First-principles data

Hf6O (R-3), (11-23) surface plane; r2SCAN meta-GGA; work function Φ 3.89 eV
VO (Pmmn), (101) surface; r2SCAN meta-GGA; specific surface energy 1.40 J/m^2
Tl2SnTe5 (I4/mcm); HSE06 hybrid DFT; computed energy band gap 0.29 eV [lab value: Tl2SnTe5 (phase not stated): band gap = 0.25 eV (Seebeck curve shape)]
wolframite-type MgWO4 (P2/c); r²SCANh; ε(0) 13.1 [lab value: static permittivity = 18 (298 K, component eps11, 5-500 kHz)]
Bi2SnS4 (R-3m); r²SCAN+rVV10; formation energy -0.42 eV atom⁻¹
Ba2YGaO5 (P21/c), (10-1) surface plane; r2SCAN meta-GGA; specific surface energy 1.02 J/m^2
NbSiO3N (Ima2); HSE06 hybrid DFT; computed minimum direct band gap 3.53 eV; bandgap calculated with spin–orbit coupling (SOC) 3.49 eV; volumetric mass density 4.94 g/cm^3; formation energy with respect to competing phases 152 meV per atom
NiSO4 (Cmcm); r2SCAN meta-GGA; magnetic moment per atom 0.00 Bohr magnetons per atom
TlYSe2 (R-3m); r²SCAN+rVV10; volumetric mass density 6.54 g/cm^3; formation energy with respect to competing phases -58 meV per atom; E_coh 4.63 eV atom⁻¹ [lab value: TlYSe2 (monoclinic): density = 6.34 g/cm³ (X-ray)]
GeAs2Te4 (R-3m); HSE06 hybrid DFT; computed minimum direct band gap 0.68 eV
Cu2MoO4 (R-3); r²SCAN+U; incompressibility 44 GPa
Li6Cd5SnSb4 (I-4), (310) surface plane; r²SCAN+rVV10; specific surface energy 0.66 J/m^2
LuMg2S3 (P-3m1); r²SCAN+rVV10, from the optical spectrum; plasma frequency of the conduction electrons 3.65 eV
Cs2GeO3 (C2/m), temperature: 300; Boltzmann equation in r²SCAN; lattice thermal conductivity (κxx + κyy + κzz)/3 at 300 K in r2SCAN 0.70 W m⁻¹ K⁻¹; smallest eigenvalue of the κL tensor at 300 K (r2SCAN-BTE) 0.62 W m⁻¹ K⁻¹; anisotropy factor κ_lat(max)/κ_lat(min) at T = 300 K from the BTE with the r2SCAN meta-GGA 1.30; mean phonon Γ/ω at 300 K (r2SCAN BTE) 7.77 %; ratio of coherence conductivity κc to total lattice thermal conductivity κL at 300 K (BTE with the r2SCAN functional) 26.45 %
Ba2Al6SnTe12 (P4/n); HSE06 hybrid DFT; bandgap calculated with spin–orbit coupling (SOC) 1.54 eV
BaOs2P2 (I4/mmm), (001) surface plane; r2SCAN meta-GGA; specific surface energy 0.74 J/m^2
Ga2HfO5 (C2/m); HSE06 hybrid DFT; magnetic moment per atom 0.00 Bohr magnetons per atom
ordered W0.5Mo0.5S2 (Pmma); G0W0 with spin-orbit coupling; computed energy band gap 1.45 eV [lab value: W0.5Mo0.5S2 (alloy, P63/mmc): band gap = 1.4 eV (photoluminescence at ambient conditions)]
ZrB12 (Fm-3m); r2SCAN meta-GGA; modulus of rigidity 216 GPa; elastic modulus (E) 499 GPa
MgSb2 (I4122); r²SCANh; formation energy -0.28 eV atom⁻¹
NdTiTaO6 (C2); r²SCANh; formation energy -3.46 eV atom⁻¹
MnAl6C5 (P2/c); r2SCAN meta-GGA; computed minimum direct band gap 1.05 eV
NbIn7S2 (P-3m1); r2SCAN meta-GGA; modulus of rigidity 9 GPa; elastic modulus (E) 26 GPa
Li3GeSb3Te7 (R3); Slack's formula on r²SCAN's elastic constants; phonon thermal conductivity at T = 300 K (Slack model) 2.0 W m⁻¹ K⁻¹
BaNiO3 (P63cm), temperature: 300; Boltzmann equation in r²SCAN; lattice thermal conductivity (κxx + κyy + κzz)/3 at 300 K (r2SCAN, BTE) 14.30 W m⁻¹ K⁻¹; κ_lat along the lowest-conductivity axis (T = 300 K, r²SCAN) 2.77 W m⁻¹ K⁻¹; κph anisotropy (most conductive over least conductive direction) at T = 300 K in r2SCAN 13.5; average frequency-normalised phonon broadening at 300 K at the r2SCAN level 1.5 %; ratio of coherence conductivity κc to total lattice thermal conductivity κL at 300 K (BTE with the r2SCAN functional) 6.02 %
BiSnSbO6 (P312), (0001) surface; r2SCAN meta-GGA; specific surface energy 0.71 J/m^2
LuScSbAs (R3m), spin-orbit: if heavy; Ziman's formula (on r²SCAN's electron-phonon coupling, with PBEsol's spin-orbit correction); (1/ρ)(dρ/dT) of the phonon-limited resistivity at 300 K in r2SCAN with any SOC correction 0.369 % per K
MgAs2Te2Se2 (R-3m); strained cells' levels (r²SCAN, without spin-orbit coupling); CBM deformation potential E_def 3.7 eV
K3Na2AlGe2S8 (P1); r2SCAN meta-GGA; formation energy -1.15 eV atom⁻¹
Cs2Cu2GeO4 (Fddd); r²SCAN+U; volumetric mass density 4.16 g/cm^3; formation energy with respect to competing phases 61 meV per atom
Cs3CuO3 (Pbca); r²SCAN+U; volume per atom 22.6 Å^3/atom
GeS (C2/m); HSE06 hybrid DFT; computed energy band gap 1.48 eV [lab value: GeS (Pnma): band gap = 1.8 eV (300 K)]